Compound & Space group & measured & Functional & Atomic volume [Å³ per atom] \\
\hline
hafnium diphosphide & P4/nmm, No. 129 & - & PBEsol & 15.9 \\
B2GeIr5Zn2 & Pmmm, No. 47 & - & r2SCAN & 12.6 \\
Ca4GeSeS4 & I4 & - & r2SCAN & 23.3 \\
NaP3Zn4 & P4/mmm, No. 123 & - & rev-vdW-DF2 & 19.0 \\
Cl2InNa & P4/mmm, No. 123 & - & r2SCAN+rVV10 & 27.8 \\
HoO2SbTh & P4/mmm, No. 123 & - & r2SCAN & 19.7 \\
gallium oxide & Cc, No. 9 & Ga2O3 (C2/m): volume 10.44 Å³/atom (273 K, diffraction) & r2SCAN & 10.3 \\
As2Br4Hg5 & I-4, No. 82 & - & r2SCAN+rVV10 & 32.7 \\
NaHCl2 & C2/m & - & r2SCAN+rVV10 & 21.3 \\
AlLuMn2 & I4/mmm, No. 139 & - & r2SCAN & 17.4 \\
B2O6RbV & Pmn2_1, No. 31 & - & r2SCAN & 13.3 \\
Cl4I3O4Tb5 & R-3, No. 148 & - & r2SCAN+rVV10 & 26.3 \\